DFT results

DFT-PBE gives ordered Ga0.5Al0.5N in P3m1 (+1.2% (0001) biaxial strain) a calculated band gap of 2.30 eV.

As measured, Ga0.5In0.5As (alloy, F-43m) has a band gap of 0.72 eV (polycrystal, 300 K, direct, n = 5e16 to 2.5e18 cm-3, photoconductivity). PBE+D3 gives InGaAs2 in C2 (P-4m2 order) a calculated band gap of 0.00 eV.

DFT (LDA) gives Ga2ScYN4 in Cm (using the YScAl2N4 cell parameters) a calculated band gap of 1.12 eV.

TPSS predicts that Cd2AgOH3 in P4/mmm has a calculated band gap of 0.00 eV.

In experiments on unstrained ZrTiO4 (alloy, Pbcn), the band gap is 3.65 eV (diffuse reflectance at room temperature). GW (G0W0 from PBE) gives ZrTiO4 in F-43m (on the lattice of GeTiO4) a calculated band gap of 6.48 eV.

GW (G0W0 from PBE) gives ordered Sc0.5In0.5N in R-3m (+1.5% (0001) biaxial strain) a calculated band gap of 2.77 eV.

PBE0@PBE gives SnAl2BaO6 in R32 (under an applied pressure of 7.5 GPa) a calculated band gap of 2.38 eV.

GW (G0W0 from PBE) predicts that In3GaSe4 in P3m1 has a calculated band gap of 0.96 eV.

When GaP (wurtzite, P63mc) is measured, the band gap is 2.13 eV (nanostructure, 4 K). DFT-PBE predicts that wurtzite GaP in P63mc (-1.5% biaxial strain in the (0001) plane) has a calculated band gap of 1.37 eV.

DFT (LDA) gives SnSTe in P21/m (+2% biaxial strain in the (010) plane) a calculated band gap of 0.00 eV.

Measurements on HfO2 (monoclinic, P21/c) find a band gap of 5.7 eV. GLLB-SC predicts that cubic hafnium oxide has a calculated band gap of 6.62 eV.

DFT-PBE predicts that BiCoZr in F-43m (-1.5% strain applied along the [001] axis) has a calculated band gap of 0.98 eV.

GW (G0W0 from PBEsol) predicts that 4H-germanium carbide (starting from the P63mc structure) has a calculated band gap of 2.85 eV.

When unstrained Cd2BaP2 (P-3m1) is measured, the band gap is 1.46 eV (powder, photoluminescence). DFT-HSE06 gives Cd2BaP2 in P-3m1 (+0.8% (0001) biaxial strain) a calculated band gap of 1.17 eV.

DFT-PBE gives GeSi2N4 in Pm (+2% (001) biaxial strain) a calculated band gap of 3.07 eV.

DFT-r2SCAN predicts that InGeSbTe4 in I-4m2 (under an applied pressure of 4 GPa) has a calculated band gap of 0.00 eV.

AM05 predicts that ordered CaZr0.5Ti0.5O3 in Fm-3m has a calculated band gap of 2.41 eV.

PW91 predicts that ordered PbHf0.5Ti0.5O3 in P4mm (under an applied pressure of 5 GPa) has a calculated band gap of 1.75 eV.

SCAN predicts that cadmium germanium nitride in P3m1 (using the ZnGeN2 cell parameters) has a calculated band gap of 0.00 eV.

DFT-PBEsol predicts that Ga2AlPAs2 in C2 (+1.5% biaxial strain in the (001) plane) has a calculated band gap of 1.04 eV.

DFT-PBE predicts that Al2B2N3Sb in P3m1 has a calculated band gap of 0.00 eV.

DFT (LDA) predicts that VMnPSb in P3m1 (under an applied pressure of 2 GPa) has a calculated band gap of 0.00 eV.

Experimentally, unstrained BN (hexagonal, P63/mmc) has a band gap of 6.4 eV (approximate). DFT-HSE06 predicts that w-boron nitride (-1% (10-10) biaxial strain) has a calculated band gap of 6.52 eV.

PBEsol0 predicts that MgZn2Te3 in Cm (+1% uniaxial strain along [100]) has a calculated band gap of 2.71 eV.

Experimentally, LaAl2 (Fd-3m) has a band gap of 0 eV (a metal, no gap). DFT-PBEsol gives cubic Laves phase LaAl2 in Fd-3m a calculated band gap of 0.00 eV.

LAK gives Pb2TaSnO6 in P4/mmm (on the lattice of Ca2TaSnO6) a calculated band gap of 0.00 eV.

DFT-PBEsol gives BSb3As4 in Amm2 a calculated band gap of 0.00 eV.

As measured, GaTe0.5Se0.5 (alloy, monoclinic, C2/m) has a band gap of 1.8 eV (nanostructure, photoluminescence). GW (G0W0 from PBE) predicts that ordered GaTe0.5Se0.5 in R3m has a calculated band gap of 0.82 eV.

In the lab, ZrO2 (Fm-3m) shows a band gap of 5.8 eV (cubic fluorite, indirect). GW (G0W0 from PBE) predicts that cubic zirconia in Fm-3m has a calculated band gap of 4.77 eV.

B3LYP gives ordered Mg0.5Zn0.5F2 in Cmmm a calculated band gap of 7.45 eV.

HSE06@PBE predicts that ordered Ge0.5Sn2.5N4 in F-43m has a calculated band gap of 1.46 eV.

DFT-HSE06 predicts that PbTiSr2O6 in P4/mmm has a calculated band gap of 1.13 eV.